DFT results

TaVW(0 0 1) slab (Imma); r²SCAN; work function 3.91 eV
ordered Ge0.75Si0.25 (P-4m2), V_{Si}^{×} center, silicon chemical potential at its upper limit; r²SCAN; defect formation energy 3.02 eV
Ba2ZnTeO6 (Fm-3m); HSE06; computed least direct gap 2.76 eV; computed band gap with spin-orbit coupling 2.75 eV; density 6.94 g/cm³; energy above competing phases -25 meV/atom [experimental value: Ba2ZnTeO6 (12-layer polytype, R-3m): band gap 3.52 eV (powder, UV-visible absorption)]
Rh5Sn(1 3 1) slab (Cmmm); r²SCAN; adsorption energy of whole H2O in r2SCAN -0.49 eV
HfGe2 (Cmcm); r²SCAN+rVV10; energy of formation -0.52 eV per atom
Ti5AgSn3 (P63/mcm); r²SCAN; density 7.01 g/cm³; energy above competing phases 19 meV/atom; cohesive energy 4.33 eV/atom; states at Fermi level 0.62 per eV per atom
K2NiF4-type Ba2RuO4; r²SCAN; shear modulus 58 GPa; Young's modulus 149 GPa
PrRhAl (Pnma); r²SCAN (remark: 4f levels left out); computed band gap 0.00 eV
RhTi15S32 (R3m); r²SCAN; volume 19.5 Å³ per atom
Hf2SnN MAX phase (P63/mmc), element: Sn; r²SCAN; range of the isomer shifts of ¹¹⁹Sn's sites 0.00 mm/s; quadrupole splitting of ¹¹⁹Sn 1.94 mm/s
AlTa2O6 (P42/mnm); PBEsol; shear modulus 122 GPa; Young's modulus 315 GPa
LiHf3N4 (I4/mmm), (100) surface; r²SCAN; work function 2.69 eV
SrPtIn(1 0 0) slab (Pnma); r²SCAN; work function 2.45 eV
RbRuS2 (C2/c); r²SCAN; volume 26.6 Å³ per atom
Ba3Au2 (R-3); r²SCAN+rVV10; density 7.25 g/cm³; energy above competing phases -13 meV/atom; cohesive energy 3.49 eV/atom; states at Fermi level 0.83 per eV per atom
V72MnGe23N24 (Fmm2); PBEsol; volume 11.5 Å³ per atom
PbMg15Te8S8 (C2); r²SCAN; electronic permittivity by r2SCAN 4.84
SnS2 (Fd-3m), Ga_{Sn} center; the study of a defect (r²SCAN, along one configuration coordinate); defect's Huang-Rhys factor 24.5; room-temperature width of the acceptor's emission band 0.45 eV
Th2NiP2(10-12) slab (P63/mmc), non-spin-polarized; r²SCAN; work function 2.88 eV
ordered In1.5Ga0.5O3 (Ia-3), Ag_{i} center; the study of a defect (r²SCAN, against HSE06's band edges); defect's formation energy in mid-gap, under the growth that favours it 2.15 eV; mid-gap cost of interstitial Ag from its element 2.15 eV
6H-perovskite Ba3MgIr2O9; r²SCAN; density 7.75 g/cm³; cohesive energy 5.33 eV/atom; states at Fermi level 0.173 per eV per atom
AuSCN (R3m); r²SCAN; energy of formation 0.48 eV per atom
As16S17 (P1), Ti_{As} center; r²SCAN+rVV10, against HSE06's band edges; defect's donor level, below the conduction-band bottom 1.76 eV; defect's acceptor level, above the valence-band top 1.35 eV; defect's deepest level, from the nearer band edge 1.18 eV; peak of the defect's emission 0.88 eV; defect's classical barrier to capture 0.41 eV
PbPo2 (I4/mcm); r²SCAN+rVV10; density 9.75 g/cm³; energy above competing phases 66 meV/atom; cohesive energy 2.83 eV/atom; states at Fermi level 0.19 per eV per atom